PtGe2/SiGe(110) interface; DFT (r2SCAN); interfacial energy γ 0.584 J/m2
Ru on BP(110); r²SCAN with HSE06 band edges (remark: this method failed a lab check: a barrier's change between two contacts on one III–V crystal; this method failed a lab check: a barrier's change between two nitrides or other such compounds on Si or Ge); electron barrier height 1.22 eV; hole barrier height 0.724 eV
Co3Ag on amorphous Al2O3; DFT (r2SCAN) (remark: a learned potential made the glass; this method failed a lab check: effective work function on HfO₂); EWF 4.17 eV
R-3m MgB9N(0001) on I41/amd SrCu2O2(100); r²SCAN+rVV10; work of separation W_sep 1.38 J/m2; minimum interfacial distance 2.04 Å; interfacial dipole energy 0.693 eV
Im-3m V(110) on Ia-3 Y2O3(110); r²SCAN+rVV10 with HSE06 band edges (remark: this method failed a lab check: a barrier's change between two metals on one substrate); electron barrier height 0.999 eV; hole barrier height 4.68 eV
Cr/InAs(110) interface; DFT (r2SCAN); interfacial energy γ 1.50 J/m2
In0.6875Al0.3125As/In0.375Al0.3125Ga0.3125As on In0.875Al0.125P(110); HSE06+SOC; conduction band step from In0.6875Al0.3125As to In0.375Al0.3125Ga0.3125As 0.0485 eV; valence band step from In0.375Al0.3125Ga0.3125As to In0.6875Al0.3125As 0.133 eV; calculated band gap of In0.6875Al0.3125As 1.04 eV; calculated band gap of In0.375Al0.3125Ga0.3125As 1.22 eV
hafnon (HfSiO4); DFT (r2SCAN); heat of formation -3.45 eV atom⁻¹; vs lab value: formation enthalpy = -2050 kJ/mol (powder, 298 K, drop solution calorimetry)
Zn8TeSe7 [F-43m]; DFT (r2SCAN); heat of formation -0.80 eV atom⁻¹
MoB(001) (I4_1/amd)/WB(001) (I4_1/amd) interface; r²SCAN+rVV10; work of separation W_sep 6.15 J/m2; minimum interfacial distance 1.87 Å; interfacial contact potential 0.0205 eV
TiW(110) (Fd-3m) [bcc (110)]/InSb(110) (F-43m) interface; r²SCAN+rVV10; minimum interfacial distance 2.74 Å; interfacial dipole energy 0.627 eV
WTe2(001) (Pmn2_1)/Co2Si(001) (Pnma) interface; r²SCAN+rVV10; work of separation W_sep 1.08 J/m2; minimum interfacial distance 2.47 Å; interfacial contact potential -0.147 eV
AlxGa1−xN (x = 0.0625)/InxAl1−xN (x = 0.375) heterojunction, (10−10) orientation, at the in-plane lattice constant of ZnO; HSE06+SOC (remark: this method failed a lab check: barrier for holes); valence band step from In0.375Al0.625N to Al0.0625Ga0.9375N 0.0847 eV
In(001) (I4/mmm)/Nb3Si(100) (P4_2/n) interface; r²SCAN+rVV10; work of separation W_sep 2.55 J/m2; minimum interfacial distance 2.65 Å; interfacial contact potential 0.451 eV
YSi2(10-10) (P6/mmm)/RuAl(110) (Pm-3m) interface, fit 3; r²SCAN+rVV10; work of separation W_sep 3.54 J/m2; minimum interfacial distance 2.29 Å; interfacial contact potential -0.176 eV
Sc2C(01-11) (P-3m1)/AlP(110) (F-43m) interface; r²SCAN+rVV10 (remark: this method failed a lab check: work of separation); work of separation W_sep 1.88 J/m2